DFT results

With PBEsol, we obtain for the (0 1 0) face of La2 O1 S2 in Pnma (6.1 Å thick film) a calculated band gap of 2.02 eV. With LDA, we obtain for aluminum replacing tin in Si3 Sn1 in R3m (substituted fraction x = 1/7) a substitutional energy of 0.01 eV. With LDA, we obtain for a sheet of Bi1 Sb3 Te6 in Cm (1L) a calculated band gap of 0.43 eV. As measured, bulk Bi1 Sb3 Te6 (alloy, R-3m) has a band gap of 0.17 eV (FTIR absorption edge). Calculations on tin replacing bismuth in half-Heusler MgCuBi (substituted fraction x = 1/8) with PBE (remark: doubtful) yield a substitutional energy of -0.10 eV. Calculations on a neutral N vacancy (6-fold site) in Ba2Zr2N3F3 in P-4m2 (30-atom cell) with PBE yield an average displacement of first-nearest-neighbor atoms away from the defect site of -0.079 Å and a max. displacement of host atoms of 0.166 Å. Calculations on Fe4Ni in I4/m with PBEsol yield a cell volume per atom of 11.1 Å³/atom. Calculations on the (1 0 0) face of O4 Ti1 Zr1 in Pmma (5.8 Å thick film) with PBEsol yield a surface energy of 0.84 J/m^2. Calculations on the (100) surface of LaSi2TaO8 in I-4m2 (6.9 Å film) with PBE yield an E_vac − E_VBM of 7.32 eV. With r²SCAN+SOC, we obtain for neutral interstitial nitrogen in Hf1 N4 Ti2 Zr1 in I-4m2 (supercell of 32 atoms) an average DOS within approximately ±0.4 eV of the Fermi level of 0.361 states/eV per atom. With PBE, we obtain for the (0 1 0) face of Ge1 Ni2 Si1 in Pmc2_1 (5.8 Å thick film) a mean nearest-neighbour distance of 2.285 Å, a geometric slab thickness excluding atomic radii of 4.305 Å and a shortest nearest-neighbor distance of 2.236 Å. Calculations on a sheet of Ga8 S3 Se5 with PBE yield an effective mass of electrons of 0.19 m₀. With PBEsol, we obtain for chromium replacing tungsten in a sheet of Mo1 Se4 W1 (dopant: Cr, 12.5%) (remark: doubtful) an electron affinity χ of 3.93 eV. Calculations on the (1 0 1) face of Cu1 O1 in P4_2/mmc (5.1 Å thick film) with rev-vdW-DF2 yield a WF of 5.81 eV. Experimentally, Cu1 O1 (C2/c) has a work function of 5.34 eV (photoelectric threshold of semiconductor, surface possibly not fully clean). With LDA, we obtain for a sheet of B4 N3 P1 in R-3m (2-layer) an energy of cleavage of 0.20 J/m^2. Calculations on Al4 As1 Sb3 in P-43m with PBE+D3(BJ) yield a polycrystalline longitudinal elastic wave velocity v_l of 4.936 km/s, a shear sound speed (polycrystalline) of 2.774 km/s and a Debye temperature (elastic) of 303.4 K. Calculations on Li4 N4 Nb1 Sc1 in P2/m with HSE06 yield a calculated band gap of 1.84 eV. With PBE, we obtain for the (11-20) face of Cd1 Sb2 Sn1 in R3m (6.9 Å thick film) an average DOS within approximately ±0.2 eV of the Fermi level of 0.548 states/eV per atom. Calculations on cubic Mn3Ga in Fm-3m with r2SCAN (remark: not the ground state) yield a net magnetization of 1.52 μB/atom. Experimentally, Mn3Ga (cubic D0_3, Fm-3m) has a saturation moment per atom of 0.133 μB (film, 300 K, on V-buffered MgO, possible atomic disorder). With HSE06@PBE, we obtain for magnesium replacing beryllium in Be3 P2 in Ia-3 (substituted fraction x = 1/24) a calculated widest band gap in the vicinity of the Fermi level of 1.480 eV and a calculated E_LUMO − E_HOMO of 1.480 eV. Calculations on Ag10 Cl1 I3 P2 S8 in Cm with WC (remark: doubtful) yield a directional harmonic mean hole mass ⟨1/m_h*⟩⁻¹ of 1.690 m₀. Calculations on a neutral vacancy on the silicon sublattice in C1 Ge1 Si1 Sn1 in R3m (-2% biaxial epitaxial strain on (0001) (ordered-phase indexing), 28-atom simulation cell, elemental phases as reference) with PET-MAD-S 1.6 (machine-learned potential) yield a formation energy E_f of 2.49 eV. Calculations on a sheet of Janus SnSSe (2-layer) with r²SCAN+D3(BJ) (remark: doubtful) yield an electron affinity χ of 5.06 eV. Calculations on CoAg in P-6m2 with PBE yield an average DOS within approximately ±0.2 eV of the Fermi level of 1.092 states/eV per atom, a ⟨v_F⟩ of 3.158 10⁵ m/s, a spin polarization near E_F of -72.96 % and a largest atomic spin magnetic moment of 1.805 μB. Calculations on a sheet of Cl1 Fe1 O1 in Pmmn (1L) with LDA+U (remark: doubtful) yield an E_vac − E_VBM of 7.02 eV.